First-principles data

Q: What does N12 give for ordered Ba0.5Ca0.5Se (P63/mmc) (fixed BaCaS2 cell) (remark: without LO-TO splitting)?
A: The top zone-centre optical mode is 267 cm⁻¹.

Task: estimate the vdW-DF-C09 result for Hf3Mn2Pd (P4/mmm).
Answer: mean atomic volume 16.1 Å³ per atom

Task: estimate the PBEsol result for ordered Mg0.2Zn0.8S0.8Se0.2 (Imm2).
Answer: minimum optical phonon frequency ω_min at the Γ point (imaginary modes negative) 54.88 cm⁻¹, one-third of the trace of the high-frequency dielectric tensor 5.881, average lattice thermal conductivity at 300 K 12.57 W/mK, lattice thermal conductivity (κ_xx + κ_yy + κ_zz)/3 at 300 K with one isotope per element 13.05 W/mK and polarization-averaged long-wavelength refractive index 2.425

Task: estimate the PBEsol result for KScO2 (P63/mmc) (on the lattice of KLuO2).
Answer: minimum optical phonon frequency ω_min at the Γ point (imaginary modes negative) 59.05 cm⁻¹, one-third of the trace of the high-frequency dielectric tensor 3.926, polarization-averaged long-wavelength refractive index 1.981 and linear birefringence (e-ray index minus o-ray index) -0.217

Task: estimate the r2SCAN result for TaMo6 (R-3m) (remark: without LO-TO splitting).
Answer: top zone-centre optical mode 234 cm⁻¹

Q: What does AM05 give for ordered Mg0.8Hg0.2O (I4/m)?
A: The mean atomic volume is 10.5 Å³ per atom.

Q: What does rVV10 give for Mg2PbSiP4 (I-4)?
A: The minimum optical phonon frequency ω_min at the Γ point (imaginary modes negative) is 84.24 cm⁻¹.

Task: estimate the r2SCAN+D3(BJ)-ATM result for cubic pyrochlore Ca2Ta2O7.
Answer: mean atomic volume 12.8 Å³ per atom
Measurements on it find a volume of 12.67 Å³/atom (diffraction).

Q: What does PBEsol give for CN (Pnnm)?
A: The calculated direct band gap is 4.531 eV.

Q: What does PBEsol give for CsLuS2 (P63/mmc)?
A: The density is 5.795 g/cc, the average distance from each atom to its closest neighbor is 2.868 Å, the unit-cell edge length a is 3.949 Å, the lattice parameter c is 15.78 Å and the ⟨d⟩ from the Lu site to its 6 NNs is 2.693 Å.
In experiments on CsLuS2 (P63/mmc), a = 3.98 Å.

Task: estimate the HSE06 result for TaRh (P4/mmm) (fixed TaPt cell).
Answer: density of states within about 0.2 eV of the Fermi energy 0.604 states/eV per atom and ⟨v_F⟩ 8.629 10⁵ m/s

Task: estimate the SevenNet-0 (machine-learned potential) result for Au2Ga2SSe3 (C2).
Answer: formation energy -0.36 eV atom⁻¹

Task: estimate the PBEsol result for AuZn5 (P-62m) (-0.5% (0001) biaxial strain).
Answer: minimum optical phonon frequency ω_min at the Γ point (imaginary modes negative) 85.18 cm⁻¹

Task: estimate the HSE06 result for Al2NP (P3m1) (at 2.5 gigapascals).
Answer: mean atomic volume 14.6 Å³ per atom

Task: estimate the HISS result for KAu2P2 (I4/mmm).
Answer: density of states within about 0.2 eV of the Fermi energy 0.192 states/eV per atom

Q: What does HISS+SOC give for ordered PtSi0.75Ge0.25 (Pm)?
A: The calculated E_gap is 0.00 eV.

Q: What does PBEsol give for Tl2PdHgCl6 (C2/m) (applied [001]–[010] shear of +3%)?
A: The minimum optical phonon frequency ω_min at the Γ point (imaginary modes negative) is 23.77 cm⁻¹, the one-third of the trace of the high-frequency dielectric tensor is 4.599 and the polarization-averaged long-wavelength refractive index is 2.144.

Q: What does GFN1-xTB (tight binding) give for 3R-NbS2 (+0.5% (0001) biaxial strain) (remark: doubtful: it relaxed to a cell whose proportions differ from the given one's by over 8%; without LO-TO splitting)?
A: The top zone-centre optical mode is 336 cm⁻¹.
Experimentally, unstrained NbS2 (3-layer polytype, R3m) has a highest zone-centre phonon of 450 cm⁻¹ (Raman spectroscopy).

Q: What does SCAN give for Al7P2As2Sb3 (R3m)?
A: The calculated direct band gap is 0.787 eV.

Task: estimate the r2SCAN+D3(BJ) result for m-HfO2 (remark: doubtful: it includes the strain energy of another functional's geometry).
Answer: formation energy -3.84 eV atom⁻¹
Experimentally, it has a formation enthalpy of -1144.7 kJ/mol (monoclinic, 298 K).

Task: estimate the PBEsol+DMFT result for MnFeGa2 (Fm-3m) (fixed MnFeAl2 cell).
Answer: calculated E_gap 0.00 eV

Task: estimate the WC result for ordered GeS0.6Se0.4 (R-3m).
Answer: formation energy -0.37 eV atom⁻¹

Task: estimate the vdW-DF3-opt2 result for CaF2-type NiSi2.
Answer: mean atomic volume 13.3 Å³ per atom
Experiment gives NiSi2 (Fm-3m) a volume of 13.17 Å³/atom (diffraction).

Q: What does HSE06 give for VW2S4 (C2/m)?
A: The formation energy is -0.87 eV atom⁻¹.